Simulation summary

Calculations on intermetallic LaPdCuZn (R3m) with HISS (remark: without LO-TO splitting) yield a top optical phonon of 187 cm-1.

Calculations on ferroelectric LiNbO3 (R3c) (+1% biaxial strain in the (11-20) plane, other dimensions held) with HSE06 (remark: without LO-TO splitting) yield a top optical phonon of 908 cm-1. Measurements on unstrained LiNbO3 (R-3) find a highest zone-centre phonon of 738 cm⁻¹ (powder, Raman scattering).

Calculations on FeNiSi8 (Cmmm) with PBEsol (remark: without LO-TO splitting) yield a top optical phonon of 469 cm-1.

With PET-OMat-S+D3(BJ) (machine-learned potential), we obtain for YVS4 (yttrium vanadium sulfide) (P-1) (at 1 GPa) (remark: without LO-TO splitting) a top optical phonon of 533 cm-1.

With rVV10, we obtain for F2OSe (P21/m) (remark: without LO-TO splitting) a top optical phonon of 963 cm-1.

Calculations on intermetallic NbCo2 (Immm) with PBEsol (remark: without LO-TO splitting) yield a top optical phonon of 237 cm-1.

With PET-OMat-S+D3(BJ) (machine-learned potential), we obtain for Bi4S3Sb2 (P-3m1) (remark: without LO-TO splitting) a top optical phonon of 217 cm-1.

Calculations on K3VO4 (potassium vanadium oxide) (I-42m) (+2% biaxial strain in the (001) plane) with r²SCAN (remark: without LO-TO splitting) yield a top optical phonon of 827 cm-1.

Calculations on Cl2FeO2Sr2 (I4/mmm) with PBEsol (remark: without LO-TO splitting) yield a top optical phonon of 525 cm-1.

With PBEsol, we obtain for BInLi2S4 (I-4) (remark: without LO-TO splitting) a top optical phonon of 632 cm-1.

Calculations on intermetallic IrPt (P4/nmm) with r²SCAN (remark: without LO-TO splitting) yield a top optical phonon of 205 cm-1.

Calculations on intermetallic Hf2Ti3Pt (R-3m) with r²SCAN (remark: without LO-TO splitting) yield a top optical phonon of 365 cm-1.

Calculations on NaLiZnSe2 (sodium lithium zinc selenide) (P3m1) with LDA (remark: without LO-TO splitting) yield a top optical phonon of 401 cm-1.

Calculations on A15 Mo3Sn (-1.6% biaxial strain in the (110) plane) with r²SCAN (remark: without LO-TO splitting) yield a top optical phonon of 259 cm-1.

Calculations on SrCu2O2 (strontium copper oxide) (I41/amd) (-1.6% uniaxial strain along [110]) with PBEsol (remark: without LO-TO splitting) yield a top optical phonon of 609 cm-1.

With HSE06+D3(BJ), we obtain for AgAuS2 (C2/m) (+1% uniaxial strain along [100]) (remark: without LO-TO splitting) a top optical phonon of 350 cm-1.

Calculations on Hf2N2Se (Immm) with PET-OMat-S (machine-learned potential) (remark: without LO-TO splitting) yield a top optical phonon of 653 cm-1.

With HSE06, we obtain for Ta5V (P4/mmm) (+3% uniaxial strain along [110]) (remark: without LO-TO splitting) a top optical phonon of 215 cm-1.

Calculations on GeSiC (P3m1) (at 3 GPa) with r²SCAN (remark: without LO-TO splitting) yield a top optical phonon of 758 cm-1.

Calculations on FeCo2PdN (iron cobalt palladium nitride) (P4/mmm) (+1.12% shear strain between [110] and [001]) with PBEsol (remark: without LO-TO splitting) yield a top optical phonon of 618 cm-1.

With r²SCAN, we obtain for CaINSr (P-3m1) (-0.5% biaxial strain in the (0001) plane) (remark: without LO-TO splitting) a top optical phonon of 449 cm-1.

With SevenNet-0 (machine-learned potential), we obtain for NaKTe (sodium potassium telluride) (F-43m) (remark: without LO-TO splitting) a top optical phonon of 111 cm-1.

Calculations on MgPb2Zn2Se5 (I-4m2) with HISS (remark: without LO-TO splitting) yield a top optical phonon of 314 cm-1.

With r²SCAN, we obtain for NaIn2GaI4 (P2/m) (+1.5% uniaxial strain along [001]) (remark: without LO-TO splitting) a top optical phonon of 125 cm-1.

Calculations on BaSrCuAs2 (barium strontium copper arsenide) (Cmc21) with r²SCAN (remark: doubtful: it relaxed to a cell whose proportions differ from the given one's by over 8%; without LO-TO splitting) yield a top optical phonon of 218 cm-1.

Calculations on La3YS6 (lanthanum yttrium sulfide) (P3m1) (-1.5% biaxial strain in the (11-20) plane, other dimensions held) with PBEsol (remark: without LO-TO splitting) yield a top optical phonon of 302 cm-1.

With optPBE-vdW, we obtain for Ba2AlNbO6 (Fm-3m) (remark: without LO-TO splitting) a top optical phonon of 732 cm-1.

With PBEsol, we obtain for MgBePb2P4 (magnesium beryllium lead phosphide) (I-4) (remark: without LO-TO splitting) a top optical phonon of 558 cm-1.

Calculations on CV2 (P-3m1) (-1.2% uniaxial strain along [11-20]) with HISS (remark: without LO-TO splitting) yield a top optical phonon of 732 cm-1.

With SevenNet-0 (machine-learned potential), we obtain for LaO6PbSrTa (Cm) (on the lattice of BaSrLaTaO6) (remark: without LO-TO splitting) a top optical phonon of 707 cm-1.

With PBEsol, we obtain for ZnCrF6 (zinc chromium fluoride) (R-3) (remark: without LO-TO splitting) a top optical phonon of 627 cm-1.

Calculations on Se2Te2TiZr (P3m1) with r²SCAN+D3(BJ) (remark: without LO-TO splitting) yield a top optical phonon of 282 cm-1.